Calculated properties

We ran mBJ on rhombohedral lanthanum chromium oxide (R-3c) (-3% biaxial strain in the (10-10) plane) and found that its total magnetic moment per atom is 0.00 μB per atom. When InAl2Sb3 (Imm2) (+0.75% shear strain between [010] and [100]) is calculated with mBJ, the calculated minimum direct energy gap is 1.404 eV. When monoclinic NaBa2Fe2N3 (C2/c) is calculated with r2SCAN, the calculated band-gap energy is 0.82 eV. We ran r2SCAN+D3(BJ) on InAlCl6 (C2) and found that its G_Hill is 10.96 GPa, its aggregate Young's modulus Y (VRH) is 27.81 GPa and its Poisson's ratio (Voigt–Reuss–Hill average) is 0.269. We ran HSEsol on trigonal hafnium tungstate (P-3m1) (remark: doubtful) and found that its hole conductivity effective mass (directional harmonic mean) is 3.359 m0. When hcp Ru (P63/mmc) (+0.75% uniaxial strain along [11-20]) is calculated with WC, the volume is 13.5 Å3/atom. Experimentally, unstrained Ru (P63/mmc) has a volume of 13.55 Å³/atom (diffraction). We ran LDA on orthorhombic Mn5Zn (Cmmm) (on the lattice of Mn5Al) and found that its density of electronic states g(E) within roughly 0.2 eV on either side of the Fermi level is 1.079 states/eV per atom, its spin polarization near E_F is 52.39 % and its largest on-site spin moment is 2.298 μ_B. When tetragonal LaBi2O4I (P4/mmm) is calculated with r2SCAN, the calculated band-gap energy is 1.60 eV. We ran evGW0@r2SCAN on rhombohedral Cs2Rb2KCuSb2 (R-3m) and found that its calculated band-gap energy is 1.73 eV. When Pb2Zn2S3Te (Amm2) is calculated with AM05, the conduction-band effective mass is 0.43 m0. We ran rVV10 on C2H14F4O5TeZr (P-1) and found that its G_Hill is 8.39 GPa, its aggregate Young's modulus Y (VRH) is 22.27 GPa and its Poisson's ratio (Voigt–Reuss–Hill average) is 0.328. When cubic WMnFeAl (F-43m) is calculated with WC, the volume is 12.4 Å3/atom.